Computed values

hybrid DFT (HSE06) gives La2PN (R-3m) an atomic volume of 22.7 Å³/atom.
r²SCAN+rVV10 predicts that Mg2TeSe (P-6m2) has an atomic volume of 23.2 Å³/atom.
DFT (r2SCAN) predicts that CaNi35Zn44 (P-1) has an atomic volume of 12.2 Å³/atom.
hybrid DFT (HSE06) gives lithium zinc zirconium nitride (Li2ZnZr2N4) (P3m1) an atomic volume of 11.1 Å³/atom.
DFT (r2SCAN) gives Ba3AgCdS3F3 (C222) an atomic volume of 22.6 Å³/atom.
DFT (r2SCAN) gives Ti8C3N4 (R-3m) an atomic volume of 10.4 Å³/atom.
DFT (r2SCAN) gives cesium aluminum titanium fluoride (CsAl2Ti2F15) (R-3c) an atomic volume of 14.4 Å³/atom.
As measured, SrCu2GeS4 (P32) has a volume of 20.81 Å³/atom (diffraction). DFT (r2SCAN) gives SrCu2GeS4 (P3121) an atomic volume of 20.7 Å³/atom.
DFT (r2SCAN) predicts that zirconium carbide (Zr5C4) (R-3m) has an atomic volume of 14.6 Å³/atom.
DFT (r2SCAN) predicts that hafnium copper carbide (Hf27CuC26) (Fm-3m) (no spin) has an atomic volume of 12.7 Å³/atom.
Experimentally, TaVO5 (Pnma) has a volume of 16.19 Å³/atom (diffraction). DFT (r2SCAN) predicts that TaVO5 (P4/n) has an atomic volume of 13.0 Å³/atom.
In experiments on CO2 (Pa-3), the volume is 14.82 Å³/atom (150 K, diffraction). r²SCAN+rVV10 predicts that CO2 (carbon dioxide) (R-3m) has an atomic volume of 13.6 Å³/atom.
r²SCAN+U gives nickel manganese oxide (Ni4MnO6) (C2/m) an atomic volume of 9.6 Å³/atom.
DFT (r2SCAN) predicts that strontium ruthenium oxide (Sr4RuO6) (R-3c) has an atomic volume of 14.8 Å³/atom.
DFT (r2SCAN) predicts that Cu2BeGeSe4 (I-42m) has an atomic volume of 20.3 Å³/atom.
r²SCAN+rVV10 predicts that copper mercury tin telluride (Cu2HgSnTe4) (Pnma) (no spin) has an atomic volume of 29.8 Å³/atom.